Computed values

RbNa₂Mn₃(P₂O₇)₂Cl (space group C2/c) was studied in r²SCAN+U, where its elastic constant (C44) equals 35.4 GPa, its elastic constant (C55) equals 48.1 GPa, its elastic constant (C66) equals 29.2 GPa, its elastic constant (C15) equals -21.9 GPa, its elastic constant (C25) equals -9.7 GPa and its elastic constant (C35) equals -15.8 GPa. Within r²SCAN, Y₂MgRu (space group P4/mmm) is found to have a field gradient Vzz (Ru) of 3.80 ×10²¹ V/m², a field gradient's asymmetry (Ru) of 0.00, a quadrupole coupling size (Ru) of 42.3 MHz and a highest NQR line (Ru) of 12.7 MHz. Within r²SCAN, HfZrRu (space group I4mm) is found to have a volume of 18.8 Å³ per atom. Within r²SCAN, MgGe₂Se₃ (space group Immm) is found to have an energy of formation of -0.55 eV per atom. Within r²SCAN, TlBiPa₂O₈ (space group I4̄) is found to have a mean electron mass of 2.40 electron masses. Within r²SCAN, La₃Rh₄Si₄ (space group Immm) is found to have an absorption of a small sphere in water (400 to 700 nm) of 17 μm²/μm³ and an absorption of a small sphere in water (700 to 1350 nm) of 5.6 μm²/μm³. Within r²SCAN+rVV10, K₃CrS₄ (space group Fmm2) is found to have a resistivity times mean free path along worst axis of 108 ×10⁻¹⁶ Ω m² and a spin polarisation of current of 100 %. Zr3TiCu2 (space group P4/mmm) was studied in r²SCAN, where its mean Bader basin volume (Zr) equals 18.4 Å³, its mean Bader basin volume (Ti) equals 16.6 Å³ and its mean Bader basin volume (Cu) equals 19.0 Å³. Within r²SCAN, Nb₂Ru₅ZnB₂ (space group P4/mbm) is found to have a states at the Fermi level of 0.49 per eV per atom. Within GW (G₀W₀@r²SCAN), BiInS₃ (space group P2₁/m) is found to have a calculated least direct gap of 2.29 eV, a quasiparticle weight at valence top of 0.76, a quasiparticle weight at conduction bottom of 0.79, a calculated band gap with spin-orbit coupling of 1.56 eV and a calculated least direct gap with spin-orbit coupling of 1.72 eV. Experiment gives BiInS3 (Pnma) a band gap of 1.3 eV (film, 500 nm, optical absorption). Na3PuBr7 (space group Cm) was studied in r²SCAN+rVV10 shifted to the HSE06 gap, where its refractive index at 589 nm (at 32° from a) equals 1.87, its refractive index at 589 nm (at 48° from c) equals 2.05 and its refractive index at 589 nm (along b) equals 2.09. Pd₇AgSb₂ (space group I4/mmm) was studied in r²SCAN, where its field gradient Vzz (Ag) equals 0.57 ×10²¹ V/m², its field gradient's asymmetry (Ag) equals 0.00, its field gradient Vzz (Sb) equals -7.96 ×10²¹ V/m², its field gradient's asymmetry (Sb) equals 0.00, its quadrupole coupling size (Sb) equals 104 MHz and its highest NQR line (Sb) equals 31.3 MHz.